Computed values

Q: What does vdW-DF-C09 give for Cd2Hf (Fd-3m)?
A: The cell volume per atom is 20.2 A^3/atom.

Task: estimate the CHGNet 0.3.0 (machine-learned potential) result for La-123 (Cu3LaBa2O7).
Answer: cell volume per atom 14.2 A^3/atom

Q: What does MACE-MPA-0 (machine-learned potential) give for Ti3ZrHf2N6 (Cm) (biaxially strained by -1% in the (001) plane)?
A: The cell volume per atom is 10.8 A^3/atom.

Q: What does r2SCAN give for Ga13Ge2 (R-3m)?
A: The cell volume per atom is 23.3 A^3/atom.

Task: estimate the PBE result for Sn4Ru6LaLu (P6/mmm) (external pressure of 3 GPa) (remark: doubtful).
Answer: cell volume per atom 19.9 A^3/atom

When BaCl2 (Fm-3m) is measured, the volume is 32.95 Å³/atom (diffraction).
Task: estimate the PBE+D3(BJ) result for fluorite-type BaCl2.
Answer: cell volume per atom 32.6 A^3/atom

When Sb2Te3 (R-3m) is measured, the volume is 31.24 Å³/atom (diffraction).
Q: What does PBE+D3(BJ) give for β-Sb2Te3 (C2/m)?
A: The cell volume per atom is 30.8 A^3/atom.

Task: estimate the PET-MAD-S 1.6 (machine-learned potential) result for MgK6Te4 (P6_3mc).
Answer: cell volume per atom 40.2 A^3/atom